compound  space group  case  functional  result  experiment
MgCO<sub>3</sub>  P321  +2% uniaxial strain along [0001]  r²SCAN  lowest Γ-point phonon frequency excluding acoustic modes (imaginary reported as negative) 125.6 cm⁻¹; lattice thermal conductivity (κ<sub>xx</sub> + κ<sub>yy</sub> + κ<sub>zz</sub>)/3 at 300 K 9.279 W m-1 K-1; 300 K lattice thermal conductivity (LTC) transverse to the c axis 9.870 W m-1 K-1; c-axis phonon thermal conductivity κ<sub>ph</sub> at T = 300 K 8.098 W m-1 K-1; average lattice thermal conductivity of the isotopically pure crystal at 300 K 9.381 W m-1 K-1  MgCO3 (R-3c): thermal conductivity = 7.95 W/(m K) (polycrystal, 99% dense, 308 K, measured on a machined disk); unstrained MgCO3 (magnesite, R-3c): thermal conductivity = 5.84 W/(m K) (293 K)
Mo<sub>3</sub>Rh<sub>2</sub>Ni  P-6m2  -  SevenNet-0 (machine-learned potential)  lowest Γ-point phonon frequency excluding acoustic modes (imaginary reported as negative) 42.73 cm⁻¹  -
Sn<sub>2</sub>GeSTe<sub>2</sub>  P3m1  -  PET-MAD-S 1.6 (machine-learned potential)  lowest Γ-point phonon frequency excluding acoustic modes (imaginary reported as negative) 41.66 cm⁻¹; lattice thermal conductivity (κ<sub>xx</sub> + κ<sub>yy</sub> + κ<sub>zz</sub>)/3 at 300 K 0.954 W m-1 K-1; 300 K lattice thermal conductivity (LTC) transverse to the c axis 1.129 W m-1 K-1; c-axis phonon thermal conductivity κ<sub>ph</sub> at T = 300 K 0.604 W m-1 K-1; average lattice thermal conductivity of the isotopically pure crystal at 300 K 0.957 W m-1 K-1  -
MgHfNi<sub>2</sub>  Fm-3m  -  HSE06  lowest Γ-point phonon frequency excluding acoustic modes (imaginary reported as negative) 125.1 cm⁻¹  -